Calculated properties

With r2SCAN, we obtain for Pt2AuCu5 in I4/mmm, No. 139 an atomic volume of 13.3 Å^3/atom.
Calculations on YHfP2 in R-3m, No. 166 with PET-MAD-S 1.6 (machine-learned potential) yield an atomic volume of 20.1 Å^3/atom.
Calculations on Er2Si2O7 in C2/m, No. 12 with CHGNet 0.3.0+D3(BJ) (machine-learned potential) yield an atomic volume of 12.9 Å^3/atom. In experiments on Er2Si2O7 (P21/c), the volume is 12.69 Å³/atom (diffraction).
Calculations on Cd2Hg4S3Se3 in Cm, No. 8 with LDA yield an atomic volume of 25.9 Å^3/atom.
With r²SCAN+SOC, we obtain for FrAgSnCl2F4 in C2, No. 5 an atomic volume of 25.7 Å^3/atom.
With r2SCAN, we obtain for NbNi2Zn3 in P4/mmm, No. 123 an atomic volume of 13.0 Å^3/atom.
Calculations on CsRbH2Cl4 in I422, No. 97 with r2SCAN yield an atomic volume of 28.5 Å^3/atom.
With PBEsol, we obtain for Hf2VTa6C6 in Immm, No. 71 an atomic volume of 13.0 Å^3/atom.